Formula; Space group; Case; experimental value; Functional; Magnetic moment [μB per atom]
KTiHf2O6; Amm2; -; -; revTPSS; 0.1
Mn3WO6; R3; -; -; PBE; 0.5
PtFeCoNi; Pmm2; -; PtFeCoNi (alloy, Fm-3m): saturation moment per atom = 1.452 μB (50 K, isothermal magnetization); r²SCAN; 1.5
FeCo2Cu; P4/mmm; in the unit cell of FeCo2Pd; -; PBE; 1.5